Computed values

When Ti2Rh(001) surface (space group Cmcm, No. 63) (film thickness 8.7 Å) is calculated with r2SCAN+D3(BJ)-ATM, the density of states within about 0.2 eV of the Fermi level is 1.051 states/eV per atom. When S substituting for O (4-fold site) in HgWO4 (space group C2/c) (1 in 16) is calculated with CAM-B3LYP, the calculated widest gap near the Fermi level is 6.216 eV and the calculated gap between filled and empty levels is 6.216 eV. We ran HISS on Te substituting for S in LaYPS (space group R3m) (1 in 7) and found that its density of states within about 0.4 eV of the Fermi level is 0.295 states/eV per atom. When VCr3 (space group Cmcm, No. 63) is calculated with PET-OMat-S (machine-learned potential), the shear modulus (Hill average) is 86.74 GPa, the Young's modulus (Hill average) is 229.9 GPa, the Poisson's ratio (Hill average) is 0.325, the longitudinal speed of sound in a polycrystal is 6.814 km/s, the transverse speed of sound in a polycrystal is 3.469 km/s and the elastic Debye temperature is 506.7 K. When YAu2Al2 (space group I4/mmm) is calculated with DFT-PBEsol, the volume is 19.3 Å³/atom. We ran vdW-DF-C09 on MgY3Pd2CuAl2(010) surface (space group Amm2, No. 38) (film thickness 12.3 Å) (remark: doubtful: it includes the strain energy of another functional's geometry) and found that its surface energy is 1.80 J/m2. We ran DFT-PBEsol on Sc8Te3S (space group I4mm, No. 107) and found that its calculated band gap is 0.00 eV. We ran PET-OMat-S (machine-learned potential) on TiMnIrGe(110) surface (space group F-43m, No. 216) (film thickness 6.3 Å) and found that its surface energy is 1.78 J/m2. We ran DFT-PBEsol on a Pd-on-Au substitution (PdAu) in Ni2AuSn4 (space group R-3m, No. 166) (site fraction 1/4) and found that its density of states within about 0.4 eV of the Fermi level is 0.368 states/eV per atom. When a (001) film of Hf2O (about 8 Å thick, with Zr for the outermost Hf) is calculated with DFT (r2SCAN), the density of states within about 0.2 eV of the Fermi level is 0.681 states/eV per atom. When Au substituting for Ge (site 4 of 5) in SnGe5SeTe5 (space group P1) (1 in 10) is calculated with DFT-PBEsol, the substitution energy is 0.50 eV. We ran PET-OMat-S (machine-learned potential) on Sr substituting for In in corundum-type In2O3 (space group R-3c) (1 in 16) and found that its substitution energy is -1.10 eV. When Fe2CoSi (space group I4/mmm, No. 139) is calculated with DFT-PBEsol, the density is 7.868 g/cm³, the mean distance to the nearest neighbour is 2.388 Å, the mean distance from Fe to its 8 nearest neighbours is 2.388 Å and the mean distance from Co to its 8 nearest neighbours is 2.388 Å. We ran PET-OMAD-S (machine-learned potential) on AgNO3 (space group P21212) and found that its volume is 13.0 Å³/atom. Experiment gives AgNO3 (Pbca) a volume of 12.97 Å³/atom (diffraction). When a Ru-on-Fe substitution (RuFe) (next to 6 Fe, 5 Mn and 3 Ni) in Mn3Fe3Ni (space group R3m, No. 160) (site fraction 1/12) is calculated with DFT-PBEsol (remark: doubtful), the density of states within about 0.4 eV of the Fermi level is 1.171 states/eV per atom, the spin polarisation near the Fermi level is 12.93 %, the net spin moment of the cell is 31.27 μB and the largest spin moment on one atom is 2.320 μB. We ran rVV10 on a Ga-on-Al substitution (GaAl) (site 2 of 3) in CoAl5 (space group P-3m1, No. 164) (site fraction 1/20) and found that its substitution energy is 0.39 eV.